Benchmark for C12H13F3N2O5 (P1)

### Volume
| source | value | notes |
|---|---|---|
| experiment | 9.79 Å³/atom | 293 K, diffraction |
| r2SCAN+rVV10 | 9.02 Å³/atom | calculated |